First-principles data

| Crystal | Symmetry | System | Method | V/N [Å3/atom] | expt. |
|---|---|---|---|---|---|
| lead telluride (PbTe) | P63/mmc | atoms initially in the NiAs-type arrangement | DFT-PBEsol | 34.0 | PbTe (Fm-3m): volume 33.73 Å³/atom (diffraction) |